First-principles data

Ba2ZrTiO6 (Fm-3m) by GGA-PBE -> calculated band gap 2.4 eV; vs measured: Ba2ZrTiO6 (alloy, Pm-3m): band gap 3.3 eV (diffuse reflectance)
LuLaMgO<sub>4</sub> (I4mm, No. 107) by HSE06@PBE -> calculated smallest direct gap 4.832 eV
fcc Cu by PET-MAD-S 1.6 (machine-learned potential) -> volume 11 Å³/atom; vs measured: volume 11.58 Å³/atom (diffraction)
ordered In<sub>0.6</sub>Ga<sub>0.4</sub>P (I-4m2, No. 119), under uniaxial strain of -1.2% in the [100] direction by PET-MAD-S 1.6 (machine-learned potential) -> volume 23 Å³/atom
Fe<sub>7</sub>Tb<sub>4</sub>Ge<sub>6</sub> (Im-3m, No. 229) by GGA-PBE -> lattice constant a 8.243 Å
LiTaO3 (R-3c), at 12 GPa by HSE06@PBE -> calculated smallest direct gap 5.376 eV; vs measured: LiTaO3 (R3c) at ambient pressure: smallest direct gap 4.9 eV (298 K)
1T-HfS2 (P-3m1), -1% uniaxial strain along [1-100] by PBE+D3(BJ) -> static permittivity 30; vs measured: unstrained HfS2 (CdI2 type, P-3m1): static permittivity 20.5 (in the basal plane, 298 K, infrared reflectance)
CuAu-ordered In<sub>0.5</sub>Ga<sub>0.5</sub>P (P-4m2, No. 115), ε<sub>biax</sub> = +1% in the (001) plane by HSE06@PBE -> calculated smallest direct gap 1.429 eV; vs measured: unstrained In0.5Ga0.5P (alloy, F-43m): band gap 1.9 eV (295 K)